Simulation summary

crystal  symmetry  method  average volume per atom [Å³/atom]  measured
orthorhombic PdMg₂Y  Cmcm  DFT (r2SCAN)  22.0  -
tetragonal IrTi₃O  I4/mcm  DFT (r2SCAN)  13.4  -
tetragonal PdCoSb  P4/nmm  DFT (r2SCAN)  16.0  -
cubic Cu₃As  I4̄3d  DFT (r2SCAN)  13.7  volume 13.91 Å³/atom (diffraction)
cubic ordered Cs₀.₂₅Li₀.₇₅CaBr₃  Im3̄  r2SCAN+rVV10  30.0  -
BiF3  P63/mmc  DFT (r2SCAN)  12.9  BiF3 (Fm-3m): volume 12.09 Å³/atom (295 K, diffraction)
tetragonal Ru₅MnV₂  I4/mmm  DFT (r2SCAN)  13.4  -
ZnNb6S8  P-3  DFT (r2SCAN)  18.1  -
hexagonal Nb₄C₂BiS  P6̄m2  DFT (r2SCAN)  15.3  -
Ti3TaIn2  P-3m1  DFT (r2SCAN)  18.3  -
CuCdGe2O6  C2/c  r2SCAN+U  12.8  -
tetragonal WTl₂OF₅  I4mm  r2SCAN+U+rVV10  17.5  -
orthorhombic Cr₂TiB₄  Immm  DFT (r2SCAN)  8.5  -
tetragonal In₇MgBa₂  P4̄m2  DFT (r2SCAN)  29.8  -
monoclinic Sn₃AsSCl  P2₁/m  r2SCAN+rVV10  26.2  -
Sm3CuSnS7  P63  DFT (r2SCAN)  22.2  -